DFT results

With TM, we obtain for Ti₈FeCo₃In₄ (P1) a density of states within about 0.4 eV of the Fermi energy of 0.867 states/eV per atom.
Calculations on Fe₂Pt₃Pd₇ (C2/m) (under +5.4% shear between [010] and [100]) with HSE12s yield a density of states within about 0.4 eV of the Fermi energy of 0.474 states/eV per atom, a spin polarization around the Fermi energy of -50.67 %, a maximum local spin moment of 3.992 μB, an E_strain of 10.39 meV/atom and a shear stress τ of 4.134 GPa.
Calculations on CoPtAl₂ (R3) with HISS yield a density of states within about 0.4 eV of the Fermi energy of 0.339 states/eV per atom.
With DFT-PBEsol, we obtain for WPb3S4Se4 (R3m) (on the lattice of WSn3S4Se4) a density of states within about 0.4 eV of the Fermi energy of 0.502 states/eV per atom.
With optPBE-vdW, we obtain for BaNi₄InO₇ (F4̄3m) (parallel spin configuration) a density of states within about 0.4 eV of the Fermi energy of 0.685 states/eV per atom, a spin polarization around the Fermi energy of -72.47 % and a maximum local spin moment of 1.600 μB.
Calculations on PdIn₂ (I4/mcm) with r2SCAN+rVV10 yield a density of states within about 0.4 eV of the Fermi energy of 0.378 states/eV per atom.
Calculations on Ag₁₂Al₅Sn (P6̄2m) with HISS yield a density of states within about 0.4 eV of the Fermi energy of 0.251 states/eV per atom.
Calculations on CdMnOS (Pmmn) (up-up-down-down spin configuration) with DFT-PBEsol yield a density of states within about 0.4 eV of the Fermi energy of 0.406 states/eV per atom, a maximum local spin moment of 3.853 μB and a relative total energy (ferromagnetic start = 0) of 2.883 meV per Mn atom.
With r2SCAN+D3(BJ), we obtain for TiMo3Se6Te2 (Imm2) (at 4 GPa) a density of states within about 0.4 eV of the Fermi energy of 0.382 states/eV per atom.
Calculations on Nb₆Fe₇ (R3̄m) (at p = 2 GPa) with HISS yield a density of states within about 0.4 eV of the Fermi energy of 0.542 states/eV per atom, a spin polarization around the Fermi energy of 33.27 % and a maximum local spin moment of 2.978 μB.
With DFT (r2SCAN), we obtain for TiNiSi-type MnCoGe a density of states within about 0.4 eV of the Fermi energy of 0.316 states/eV per atom, a spin polarization around the Fermi energy of 14.95 % and a maximum local spin moment of 3.572 μB. Measurements on MnCoGe (Pnma) find an ordered moment of 3.54 μB (for Mn, 1.2 K, neutron powder diffraction).
Calculations on SnAl₂GeP₄ (Amm2) (Amm2 ordered phase, 0% dissimilar pairs) with hybrid DFT (HSE06) yield a density of states within about 0.4 eV of the Fermi energy of 0.116 states/eV per atom.
With DFT-PBEsol, we obtain for Ru12Al2Ga (I4/m) a density of states within about 0.4 eV of the Fermi energy of 1.156 states/eV per atom.
With hybrid DFT (HSE06), we obtain for ScMnH₅ (C2/c) (remark: doubtful: the run may have ended in a false, metastable or unconverged electronic or spin state) a density of states within about 0.4 eV of the Fermi energy of 0.127 states/eV per atom.
With HSE06+D3(BJ), we obtain for ZrSn3S5Te3 (P3m1) a density of states within about 0.4 eV of the Fermi energy of 0.150 states/eV per atom.
Calculations on FeWP₂ (P6̄m2) with hybrid DFT (HSE06) (remark: doubtful: the average over energy may be far from the value at the Fermi level itself, and can even change the other way) yield a density of states within about 0.4 eV of the Fermi energy of 0.362 states/eV per atom.
With DFT-PBEsol, we obtain for Pd₈CuAgIn₆ (I4/mmm) a density of states within about 0.4 eV of the Fermi energy of 0.349 states/eV per atom.
With DFT-PBEsol, we obtain for Pt4Ag2InGa (P4/mmm) (-2% biaxial strain in the (001) plane) a density of states within about 0.4 eV of the Fermi energy of 0.291 states/eV per atom, an E_strain of 7.395 meV/atom and a ⟨σ∥⟩ (tension positive) of -3.569 GPa.
With BLYP, we obtain for Y₄BSeS₂ (Cmmm) a density of states within about 0.4 eV of the Fermi energy of 0.298 states/eV per atom.
With HSEsol, we obtain for Mg₂Co₁₀As₃P (C2) a density of states within about 0.4 eV of the Fermi energy of 0.268 states/eV per atom, a spin polarization around the Fermi energy of 9.63 % and a maximum local spin moment of 1.962 μB.
With DFT-PBEsol, we obtain for Mn3GeSn2 (P6/mmm) (spins ferromagnetic) a density of states within about 0.4 eV of the Fermi energy of 0.745 states/eV per atom, a spin polarization around the Fermi energy of 3.97 % and a maximum local spin moment of 2.187 μB.
With WC, we obtain for CaZn₇O₁₂ (Im3̄) a density of states within about 0.4 eV of the Fermi energy of 0.783 states/eV per atom.
With MS0, we obtain for ZrCo₂Al (P4/mmm) (P4/mmm ordered phase, 67% dissimilar pairs) a density of states within about 0.4 eV of the Fermi energy of 0.336 states/eV per atom, a spin polarization around the Fermi energy of 57.69 % and a maximum local spin moment of 0.928 μB.
Calculations on Ba₃Li₃CdAu₄ (Cm) (using the Ba₃Mg₃CdAu₄ cell parameters) with DFT-PBEsol yield a density of states within about 0.4 eV of the Fermi energy of 0.520 states/eV per atom.